DFT results

orthorhombic BaRuO4 (No. 62) by PBEsol → atomic volume 16 A^3/atom
tetragonal Li3CuCl4 (No. 121) by r2SCAN → atomic volume 20 A^3/atom
trigonal Mn2WO6 (No. 163) by PBE → atomic volume 11 A^3/atom
hexagonal Fe2Be3Zn (No. 194) by PBE → atomic volume 10 A^3/atom
Li4Mo5O10 (P-1) by r2SCAN → atomic volume 10 A^3/atom
monoclinic CuFe5S8 (No. 5) by r2SCAN → atomic volume 20 A^3/atom
rhombohedral NaZnScF6 (No. 146) by r2SCAN → atomic volume 13 A^3/atom
monoclinic Eu(OH)3 (europium hydroxide) (No. 11) by r2SCAN+rVV10 → atomic volume 10 A^3/atom
orthorhombic K2AgVS4 (No. 70) by r2SCAN+rVV10 → atomic volume 25 A^3/atom [experimental value: volume 26.18 Å³/atom (diffraction)]
rhombohedral ZnPtO3 (No. 148) by HSE06 → atomic volume 11 A^3/atom
monoclinic ordered PSe0.5S0.5 (No. 15) by r2SCAN+D4 → atomic volume 25 A^3/atom
BaSc2Se4 (Cmcm) by r2SCAN → atomic volume 26 A^3/atom
half-Heusler MnCoSb by r2SCAN → atomic volume 17 A^3/atom
monoclinic LuYTaVO8 (No. 5) by r2SCAN → atomic volume 12 A^3/atom
orthorhombic PH4Cl3 (No. 36) by r2SCAN+D4 → atomic volume 16 A^3/atom
orthorhombic Sc3NiCuSi (No. 63) by r2SCAN → atomic volume 17 A^3/atom
orthorhombic Mn2CrHf2N5 (No. 36) by r2SCAN+rVV10 → atomic volume 11 A^3/atom
orthorhombic Fe2O3 (ferric oxide) (No. 74) by r2SCAN+U → atomic volume 11 A^3/atom [experimental value: Fe2O3 (R-3c): volume 10.09 Å³/atom (diffraction)]
orthorhombic Mn2Fe2AlB4 (No. 71) by r2SCAN → atomic volume 9 A^3/atom
Cs2SnGeCl6 (Fm-3m) by r2SCAN+rVV10 → atomic volume 31 A^3/atom
orthorhombic LiLaRh4B4 (No. 22) by r2SCAN → atomic volume 14 A^3/atom
Ti5CuSn3 (P63/mcm) by PBE → atomic volume 18 A^3/atom
monoclinic CuCoF6 (No. 14) by r2SCAN+U → atomic volume 12 A^3/atom
monoclinic Fe(OH)2F (No. 5) by BEEF-vdW → atomic volume 10 A^3/atom
NaMnAs (Pnma) by r2SCAN+rVV10 → atomic volume 19 A^3/atom [experimental value: NaMnAs (P4/nmm): volume 20.87 Å³/atom (diffraction)]
hexagonal NbMnB (No. 189) by r2SCAN → atomic volume 11 A^3/atom
monoclinic Na3Mn2OsO6 (No. 12) by r2SCAN+U → atomic volume 11 A^3/atom
rhombohedral Sr2Zn2SnN4 (No. 166) by r2SCAN+rVV10 → atomic volume 14 A^3/atom
orthorhombic TiTaNb (No. 42) by r2SCAN → atomic volume 18 A^3/atom
RbCrTe (P4/nmm) by r2SCAN+rVV10 → atomic volume 31 A^3/atom
Y6Ir2Al (Immm), no spin by r2SCAN → atomic volume 26 A^3/atom
vacancy-ordered double perovskite Rb2HfI6 by r2SCAN+rVV10 → atomic volume 42 A^3/atom